{"formula": "ordered PbZr0.5Ti0.5O3", "sg": "R3m, No. 160", "xc": "PBE", "V/N [Å³/atom]": 13.9}
{"formula": "rocksalt hafnium nitride", "sg": "Fm-3m, No. 225", "xc": "PBE+SOC", "V/N [Å³/atom]": 11.7, "observed": "volume 11.53 Å³/atom (diffraction)"}
{"formula": "WZ indium phosphide", "xc": "r2SCAN+rVV10", "V/N [Å³/atom]": 25.5, "observed": "InP (F-43m): volume 25.03 Å³/atom (diffraction)"}
{"formula": "ordered Mg2Ge0.5Si0.5O4", "sg": "P3m1, No. 156", "xc": "revPBE", "V/N [Å³/atom]": 11.5}
{"formula": "Pd6GeBi", "sg": "R-3m", "case": "+3% biaxial strain in the (0001) plane", "xc": "r2SCAN", "V/N [Å³/atom]": 16.8}
{"formula": "ordered Mg0.75Zn0.25O", "sg": "Pm-3m, No. 221", "xc": "rigid-ion Morse (force field)", "V/N [Å³/atom]": 9.4}
{"formula": "SSeV", "sg": "P-6m2, No. 187", "case": "(0001)-plane biaxial strain: -2%", "xc": "PBE+D3(BJ)", "V/N [Å³/atom]": 17.3}
{"formula": "GeN4Si2", "sg": "R3m, No. 160", "case": "-1.2% [1-100] uniaxial strain", "xc": "PBE", "V/N [Å³/atom]": 9.0}
{"formula": "CoMnNi2", "sg": "P2/m, No. 10", "xc": "SevenNet-l3i5 (machine-learned potential)", "V/N [Å³/atom]": 11.1}
{"formula": "Nb2S5", "sg": "I4/mmm, No. 139", "xc": "r2SCAN", "V/N [Å³/atom]": 34.2}
{"formula": "As2Ga3P", "sg": "Imm2, No. 44", "case": "-2.25% [001] uniaxial strain", "xc": "r2SCAN", "V/N [Å³/atom]": 21.7}
{"formula": "palladium (Pd)", "case": "under 1.5 GPa", "xc": "MEAM (force field)", "V/N [Å³/atom]": 14.6, "observed": "Pd (Fm-3m) at ambient pressure: volume 14.75 Å³/atom (diffraction)"}
{"formula": "SbSe3", "sg": "P4/mmm, No. 123", "xc": "PET-OMat-S (machine-learned potential)", "V/N [Å³/atom]": 24.8}
{"formula": "Ag3Cu3Sn2", "sg": "P4mm, No. 99", "xc": "r2SCAN", "V/N [Å³/atom]": 16.8}
{"formula": "pyrite-type palladium diselenide", "case": "(001)-plane biaxial strain: +3%", "xc": "rVV10", "V/N [Å³/atom]": 21.7, "observed": "unstrained PdSe2 (Pbca): volume 21.20 Å³/atom (diffraction)"}
{"formula": "CdI2-type magnesium iodide", "sg": "P-3m1, No. 164", "xc": "PET-OMAD-S+D3(BJ) (machine-learned potential)", "V/N [Å³/atom]": 31.0, "observed": "volume 34.18 Å³/atom (150 K, diffraction)"}
{"formula": "PtNi7Ge7Si", "sg": "Cm", "xc": "PBEsol", "V/N [Å³/atom]": 13.4}
{"formula": "O6PbSrTi2", "sg": "P4/mmm, No. 123", "case": "(001)-plane biaxial strain: -0.75%", "xc": "r2SCAN", "V/N [Å³/atom]": 12.0}
{"formula": "Cd3Mg3S4Se2", "sg": "Cm, No. 8", "xc": "SevenNet-l3i5 (machine-learned potential)", "V/N [Å³/atom]": 20.5}
{"formula": "ordered SnS1.75Se0.25", "sg": "P3m1, No. 156", "case": "+3% [0001] uniaxial strain", "xc": "PET-OMat-S+D3(BJ) (machine-learned potential)", "V/N [Å³/atom]": 23.7}
{"formula": "HINaRb", "sg": "P4mm, No. 99", "xc": "PBE+D3", "V/N [Å³/atom]": 33.8}
{"formula": "calcium iridate (CaIrO3)", "sg": "I4/mcm, No. 140", "xc": "PBE", "V/N [Å³/atom]": 12.0, "observed": "CaIrO3 (Cmcm): volume 11.31 Å³/atom (205 K, diffraction)"}
{"formula": "HfN2Sr", "sg": "P4/nmm, No. 129", "case": "under 20 GPa", "xc": "r2SCAN", "V/N [Å³/atom]": 14.6}
{"formula": "Rb3K3Au2O2", "sg": "P-4m2", "case": "-1.2% uniaxial strain along [110]", "xc": "SevenNet-l3i5 (machine-learned potential)", "V/N [Å³/atom]": 32.6}
{"formula": "orthorhombic strontium hafnate", "sg": "Pnma, No. 62", "xc": "PBE", "V/N [Å³/atom]": 13.9}
{"formula": "LiPt7", "sg": "Fm-3m, No. 225", "xc": "MACE-MPA-0 (machine-learned potential)", "V/N [Å³/atom]": 15.1, "observed": "volume 14.41 Å³/atom (diffraction)"}
{"formula": "S4SnW", "sg": "P-6m2, No. 187", "xc": "r2SCAN+D3(BJ)", "V/N [Å³/atom]": 20.1}
{"formula": "ordered CuIn0.5Ga0.5Se2", "sg": "I-42m, No. 121", "case": "+1.5% [001] uniaxial strain", "xc": "AM05", "V/N [Å³/atom]": 23.7}
{"formula": "FePt3Zr2", "sg": "R-3m, No. 166", "xc": "optB86b-vdW", "remark": "doubtful", "V/N [Å³/atom]": 16.5}
{"formula": "ordered Si0.5Ge0.5", "sg": "P3m1, No. 156", "case": "(0001)-plane biaxial strain: +1.5%", "xc": "PET-OMAD-S (machine-learned potential)", "V/N [Å³/atom]": 21.7}
{"formula": "VMoN2", "sg": "P-6m2", "xc": "r2SCAN", "V/N [Å³/atom]": 9.3}
{"formula": "L12 InPt3", "case": "(111)-plane biaxial strain: +1.6%", "xc": "LDA", "V/N [Å³/atom]": 15.9, "observed": "unstrained InPt3 (Pm-3m): volume 15.86 Å³/atom (diffraction)"}